First-principles data

crystal & space group & system & theory & result & experiment \\
\hline
Bi$_{2}$AlK$_{3}$ & Ibam & - & DFT-HSE06 & calculated E$_{g}$ (direct) 0.91 eV & - \\
KMnCr2Te3 & P21/m & - & DFT-PBE & magnetization M 0.00 μB/atom & - \\
CoKO$_{2}$ & I-42d & - & DFT-PBE & ρ 3.57 g/cm3; energy relative to competing phases 26 meV per atom; E$_{coh}$ 4.26 eV atom⁻¹; N(E$_{F}$) 0.42 per eV per atom & CoKO2 (tetragonal, P4/nmm): density 3.65 g/cm³ (powder, directly measured, not X-ray density) \\
NiMn$_{4}$W & P4/mmm & - & DFT-r2SCAN & ρ 9.45 g/cm3; energy relative to competing phases 112 meV per atom; E$_{coh}$ 4.24 eV atom⁻¹; N(E$_{F}$) 0.69 per eV per atom & - \\
SnNi$_{4}$LuB & F-43m & - & DFT-r2SCAN & ΔH$_{f}$ 0.01 eV atom⁻¹ & - \\
avogadrite (potassium tetrafluoroborate) & Pnma & - & DFT-r2SCAN & electronic part of the relative permittivity at the r²SCAN level 1.82 & - \\
(C2H3N)2(Br2) & C2/m & - & r2SCAN+D4 & V/N 13.8 Å³/atom & - \\
BaFe2O4 & I422 & - & DFT-PBE & ΔH$_{f}$ -1.70 eV atom⁻¹ & - \\
TlSrI3 & Pnma & - & r2SCAN+rVV10 & magnetization M 0.00 μB/atom & - \\
NaSnCl3 & Imm2 & - & r2SCAN+rVV10 & ΔH$_{f}$ -1.53 eV atom⁻¹ & - \\
TiCo$_{2}$I$_{7}$ & C2/m & - & r2SCAN+U+rVV10 & ΔH$_{f}$ -0.53 eV atom⁻¹ & - \\
NbBi$_{2}$Br$_{2}$ & Immm & - & DFT-PBE & ΔH$_{f}$ -0.20 eV atom⁻¹ & - \\
TaGaF$_{6}$ & R3 & spin polarization neglected & DFT-r2SCAN & calculated E$_{g}$ (direct) 4.35 eV & - \\
TlRbCs$_{6}$O$_{4}$ & P3m1 & - & r2SCAN+rVV10 & shear modulus 6 GPa; elastic modulus 15 GPa & - \\
Cu$_{3}$Cs$_{3}$Sb$_{2}$ & P-3m1 & - & HSEsol & calculated E$_{g}$ 2.07 eV & - \\
Hf5Sn2Te2S10 & C2/m & - & r2SCAN+rVV10 & ρ 6.00 g/cm3; energy relative to competing phases 83 meV per atom; E$_{coh}$ 5.41 eV atom⁻¹ & - \\
indium(I) tetrafluoroborate & F-43m & - & DFT-r2SCAN & V/N 16.5 Å³/atom & InBF4 (Pnma): volume 16.09 Å³/atom (diffraction) \\
ReV$_{2}$ & P-3m1 & - & DFT-r2SCAN & ρ 11.73 g/cm3; E$_{coh}$ 6.00 eV atom⁻¹; N(E$_{F}$) 0.54 per eV per atom & - \\
Fe(OH)$_{2}$Cl·H$_{2}$O & P1 & - & r2SCAN+rVV10 & ΔH$_{f}$ -1.17 eV atom⁻¹ & - \\
TiBa$_{2}$Ge$_{2}$ & Ibam & - & DFT-r2SCAN & magnetization M 0.00 μB/atom & - \\
AsN3S20Cl4 & P1 & - & r2SCAN+D4 & ρ 1.94 g/cm3 & - \\
Co$_{2}$La & R-3m & - & DFT-PBE & ΔH$_{f}$ -0.03 eV atom⁻¹ & - \\
CsCl-type RhY & - & - & DFT-PBE & V/N 20.2 Å³/atom & volume 19.77 Å³/atom (diffraction) \\
PbKF$_{3}$ & R3c & - & GLLB-SC & calculated GLLB-SC direct–fundamental gap difference 0.38 eV & - \\
MnCs$_{2}$P$_{2}$O$_{7}$ & Cm & - & r2SCAN+U & ρ 3.40 g/cm3; energy relative to competing phases 36 meV per atom & MnCs2P2O7 (Pnma): density 3.775 g/cm³ (calculated from X-ray cell) \\
RaB$_{2}$O$_{3}$F$_{2}$ & P31m & - & DFT-HSE06 & V/N 11.6 Å³/atom & - \\
LiMnAs & P4/nmm & - & DFT-r2SCAN & bulk modulus 48 GPa & - \\
Tl2HgBr4 & Fd-3m & - & r2SCAN+rVV10 & magnetization M 0.00 μB/atom & - \\
LaAgSe & P4/nmm & - & DFT-HSE06 & calculated E$_{g}$ 0.00 eV & - \\
NbScH$_{4}$ & P4/mmm & - & DFT-r2SCAN & ΔH$_{f}$ -0.51 eV atom⁻¹ & - \\
enargite-type copper thiophosphate & - & - & r2SCAN+rVV10 & calculated E$_{g}$ (direct) 1.47 eV & - \\
AlPtDy & P-62m & - & DFT-PBE & ΔH$_{f}$ -1.13 eV atom⁻¹ & - \\